DFT results

Calculations on orthorhombic VZrSi4 (F222, no. 22) with PET-OMat-S (machine-learned potential) yield a bulk modulus of 143 GPa.
With Stillinger-Weber (force field), we obtain for Hg4CdSeTe4 (I-4) a bulk modulus of 44 GPa.
When Co (Fm-3m) is measured, the bulk modulus is 182 GPa (300 K). With DFT (r2SCAN), we obtain for face-centered cubic cobalt a bulk modulus of 213 GPa.
Experiment gives HfB2 (P6/mmm) a bulk modulus of 222 GPa. Calculations on AlB2-type hafnium diboride with r2SCAN+rVV10 yield a bulk modulus of 264 GPa.
Calculations on orthorhombic NbTaP2 (Imm2, no. 44) with DFT (PBEsol) yield a bulk modulus of 211 GPa.
With PET-OMAD-S (machine-learned potential), we obtain for hexagonal Cd5Pd5Sr2 (P-6m2, no. 187) a bulk modulus of 81 GPa.
With GFN1-xTB (tight binding), we obtain for trigonal Sn2GeSi (P3m1, no. 156) a bulk modulus of 65 GPa.
Calculations on tetragonal NbHf4N5 (I4/mmm, no. 139) with PET-MAD-S 1.6 (machine-learned potential) yield a bulk modulus of 232 GPa.
Calculations on trigonal Cd3S2Se (P-3m1, no. 164) with DFT (LDA) yield a bulk modulus of 88 GPa.
With SevenNet-l3i5 (machine-learned potential), we obtain for monoclinic Zr3Hf2Se10 (C2/m, no. 12) (remark: doubtful: it relaxed to a cell whose proportions differ from the given one's by over 8%) a bulk modulus of 83 GPa.
Experiment gives BaSnO3 (Pm-3m) a bulk modulus of 146 GPa (cubic, ceramic). With DFT (PBEsol), we obtain for cubic barium tin oxide (Pm-3m, no. 221) a bulk modulus of 152 GPa.
With DFT (LDA), we obtain for RuTe2 (Pa-3) a bulk modulus of 132 GPa.
With PET-MAD-S 1.6 (machine-learned potential), we obtain for Y2BiP3 (P-6m2) a bulk modulus of 78 GPa.
Calculations on trigonal ZnCdTe2 (P3m1, no. 156) with DFT (PBE) yield a bulk modulus of 38 GPa.
Calculations on monoclinic Ni3Pd4Co3 (Cm, no. 8) with PET-OMat-S (machine-learned potential) yield a bulk modulus of 174 GPa.
Measurements on ZrS2 (P-3m1) find a bulk modulus of 32.7 GPa (powder, synchrotron XRD without pressure medium). With PET-OMAD-S (machine-learned potential), we obtain for monoclinic zirconium(IV) sulfide (ZrS2) (P21/c, no. 14) a bulk modulus of 60 GPa.